1. ZrV3Ru4 in P4/mmm: AM05 calculated band gap 0.00 eV
2. MgZnO2 in R3m: HSE06 calculated band gap 3.39 eV [measured: Mg0.5Zn0.5O (alloy): band gap = 4.5 eV (film)]
3. rhombohedral Bi2Te3, under 3 GPa pressure: HSE06+D3(BJ) calculated band gap 0.62 eV [measured: Bi2Te3 (rhombohedral tetradymite, R-3m) at ambient pressure: band gap = 0.15 eV (spectroscopy)]
4. Ti3TaNi2 in Fmm2: mBEEF calculated band gap 0.00 eV